DFT results

rVV10 predicts that C8H6O4S2W (space group P-1, #2) (pressure: 1 GPa) has a volume per atom of 12.2 Å³ per atom. In experiments on C8H6O4S2W (P-1) at ambient pressure, the volume is 13.60 Å³/atom (100 K, diffraction).

DFT (PBEsol) predicts that Au2LiP2Yb (space group P-3m1, #164) has a minimum optical phonon frequency ω_min at the Γ point (imaginary modes negative) of 46.69 cm⁻¹.

DD-r²SCANH predicts that CsCrTe2 (space group R3m) (+1% biaxial strain in the (0001) plane, other dimensions held) has a computed band-gap energy of 1.01 eV.

CAM-B3LYP predicts that Ba2BiO6Ta (space group C2/m, #12) has a computed band-gap energy of 6.45 eV. Measurements on Ba2BiO6Ta (R-3) find a band gap of 3.2 eV (film, 40 nm, optical absorption).

r²SCAN+rVV10 predicts that TiSe2 (space group P63mc) has a DOS near E_F (about ±0.2 eV) of 0.261 states/eV per atom.

DFT (PBEsol) predicts that CoGa2HgSr (space group P4/mmm, #123) has an E_f of -0.32 eV per atom.

PET-MAD-S 1.6 (machine-learned potential) gives BiPTi2 (space group P6_3/mmc, #194) (remark: without LO-TO splitting) a highest Γ-point phonon frequency of 403 cm⁻¹.

r2SCAN meta-GGA gives Ca2CdPSb (space group Cmc21) a volume per atom of 27.1 Å³ per atom.

r²SCAN+D3(BJ) gives Au2AlGaSe4 (space group I222) a reciprocal of the direction-averaged inverse hole effective mass of 0.288 m0.

HSE06 hybrid DFT predicts that Mg2SSe (space group P-4m2, #115) ([100] axis strained uniaxially by -2%) has a volume per atom of 24.2 Å³ per atom.

HSE06 hybrid DFT predicts that HfO2 (space group P42/nmc) (+0.8% uniaxial strain along [110]) has a ⟨ε_⊥⟩ of -0.146 %.

DFT-LDA predicts that γ-ZrH (space group P42/mmc) has a DOS near E_F (about ±0.2 eV) of 0.560 states/eV per atom.